The (100) facet of Sn2HgS3 [I4/mmm, No. 139] (film 5.9 angstroms in thickness) was studied in r²SCAN, where its density of states within about 0.2 eV of the Fermi energy equals 0.353 states/eV per atom. Mg3Y3CuZn2 [P-62m, No. 189] was studied in GGA-PBEsol, where its formation energy equals -0.26 eV/atom. Hf4AlGaS [P-1, No. 2] was studied in GGA-PBEsol, where its formation energy equals -0.72 eV/atom. Within HSEsol, the Ru_Sn defect in SnS2 [I4_1/amd, No. 141] (1-in-8 replacement) (remark: doubtful: the cell isn't fully relaxed) is found to have a calculated widest gap in the density of states around E_F of 0.685 eV, a calculated energy separation between the highest filled and lowest empty states of 0.681 eV, a total spin moment m_s of the cell of 2 μ_B and a largest atomic spin magnetic moment of 1.344 μ_B. In the lab, undoped SnS2 (2H polytype, hexagonal layered, P-3m1) shows a band gap of 2.25 eV (single crystal, 300 K, FTIR optical absorption). The neutral V_Bi defect (site 1 of 2) in Bi3InS6 [Cmc2_1, No. 36] (40-atom supercell, elemental reference states) was studied in r2SCAN+SOC, where its energy of formation equals 2.85 eV. Within sX-LDA, the (001) surface of Sr2SiF8 [C2/m] (4.4 Å film) is found to have a CBM depth below vacuum of 1.55 eV. The neutral v_V defect (site 1 of 4) in ZrTa3V8 [P3m1, No. 156] (36-atom supercell, elemental reference states) was studied in r2SCAN+SOC (remark: doubtful: it includes the strain energy of another functional's geometry), where its energy of formation equals 2.56 eV. A neutral Ti-on-Nb antisite (6-fold site) in ZnTiNb2O8 [P2] (24-atom cell, from the pure elements) was studied in GGA-PBEsol, where its energy of formation equals 1.24 eV. Within GGA-PBEsol, the neutral V_Ti defect in Na2TiTeO6 [R3, No. 146] (40-site supercell) is found to have a total spin moment m_s of the cell of 4 μ_B and a largest atomic spin magnetic moment of 0.545 μ_B. Within DFT-LDA, the (100) facet of Ca3Ag2Zn [Cmmm, No. 65] (film 12.8 angstroms in thickness) is found to have a work function of 3.12 eV. A neutral As vacancy in HfAsO4F [C2/m] (28-atom cell) was studied in WC, where its total spin moment m_s of the cell equals 1 μ_B and its largest atomic spin magnetic moment equals 0.804 μ_B. The S_O defect (site 2 of 3) in BaNbP2O8 [C2/m, No. 12] (1-in-24 replacement) was studied in r2SCAN+D3(BJ) (remark: doubtful: the average over energy may be far from the value at the Fermi level itself, and can even change the other way), where its density of states within about 0.4 eV of the Fermi energy equals 0.451 states/eV per atom.